Simulation summary

compound  symmetry  theory  remark  bulk modulus [GPa]  experiment
Pb2CaSbBr2Cl  P4/mmm  rev-vdW-DF2  -  31  -
Ba₂CaAu  Amm2  MACE-MPA-0 (machine-learned potential)  doubtful: it relaxed to a cell whose proportions differ from the given one's by over 8%  16  -
Ag₂PbSeTe₂  Cmc2₁  PET-MAD-S 1.6 (machine-learned potential)  -  40  -
HfInTe₂  R3̄m  SevenNet-l3i5 (machine-learned potential)  -  18  -
RbBaSb  P63/mmc  PBEsol  -  24  -
CoZn₂  P3̄m1  PBEsol  -  130  -
ZrCu2SiGe  Cmcm  HSE06  -  139  -
ZrVAl₂  I4/mmm  PET-MAD-S 1.6 (machine-learned potential)  -  124  -
Mg₂InNbO₆  R3  r2SCAN  -  165  -
Cs₂RbTlF₄  P2/m  PET-MAD-S 1.6+D3(BJ) (machine-learned potential)  -  30  -
Sr₂CaInO  P4/mmm  MACE-MPA-0 (machine-learned potential)  -  42  -
Ca₃Zn  P6̄m2  HSE06  -  19  -
Sr₂BaIn  P4mm  PBEsol  -  17  -
ZnHf₄InC₂  P6̄m2  SevenNet-0 (machine-learned potential)  -  122  -
CsTaF₃  Pm3̄m  GAM  -  67  -
SnSi₅  Imm2  PET-OMAD-S (machine-learned potential)  -  76  -
Cu₃TaS₂Te₂  Cmm2  PBEsol  -  42  -
In₂SSe₂  Imm2  PET-MAD-S 1.6+D3(BJ) (machine-learned potential)  -  27  -
Ca₂LaY  P4mm  PET-OMat-S (machine-learned potential)  -  22  -
AuCu  P6̄m2  PBEsol  -  170  AuCu (alloy, Fm-3m): bulk modulus 163 GPa ((C11+2C12)/3 from measured elastic constants)
Ca₂Rh₃Li  R3̄m  PBEsol  -  96  -
BTaO₄  F4̄3m  PBEsol  -  137  -
ScTiAl4  F-43m  PET-OMat-S (machine-learned potential)  -  99  -
Co2NiAl2  R3m  PET-OMat-S (machine-learned potential)  -  158  -
full-Heusler Ba₂AuSb  -  PET-OMAD-S (machine-learned potential)  -  35  -
CrCu₃Te₃Se  R3m  MACE-MPA-0 (machine-learned potential)  -  24  -
Ta₄MoC₄  I4/m  PET-MAD-S 1.6 (machine-learned potential)  -  241  -
In3Ga2P5  Imm2  PBEsol  -  73  -
Hf₃WO₈  Immm  PBEsol  -  235  -
SrCuGa₃  I4mm  MACE-MPA-0 (machine-learned potential)  -  51  -
NbTiSi  I4/mmm  PBEsol  -  176  -
Ag₂HfSe₃  Imm2  rev-vdW-DF2  -  46  -